AlFeBi₂O₆ (No. 7); r²SCAN+U; computed minimum direct band gap 2.74 eV
Gd2CO (R-3m); PBE; V/N 16.1 Å3/atom
ZnFe₃ (No. 221); PBE; V/N 12.2 Å3/atom
Al₃Ti₄ (No. 191); r2SCAN; V/N 16.2 Å3/atom
Bi₂TlSr (No. 123); r2SCAN; magnetic moment per atom 0.00 μB/atom
HgMgRb₂F₆ (No. 225); an optimally tuned hybrid (PBE-based); tuned short-range Fock exchange fraction α 41.3 %; position variance ⟨r²⟩ − ⟨r⟩² of the tuning Wannier function 0.73 Å²
lithium antimonide (No. 223); PBE; formation energy -0.62 eV/atom
AcTe₂ (No. 129); PBE; magnetic moment per atom 0.00 μB/atom
CrRu₂Sb (No. 225); r2SCAN; elastic shear modulus 98 GPa; Young's modulus E 255 GPa
Mo₂Ti₃C₅ (No. 166); PBE; theoretical density 6.43 g cm⁻³; energy relative to competing phases 30 meV per atom; cohesive energy 7.30 eV/atom; total DOS at the Fermi energy 0.28 per eV per atom
copper aluminum disulfide (No. 156); r²SCAN+rVV10; V/N 16.2 Å3/atom [experiment: CuAlS2 (I-42d): volume = 18.57 Å³/atom (diffraction)]
Cu₄Ti₃ (No. 139); PBE; formation energy -0.14 eV/atom [experiment: formation enthalpy = -68 kJ/mol (calorimetry)]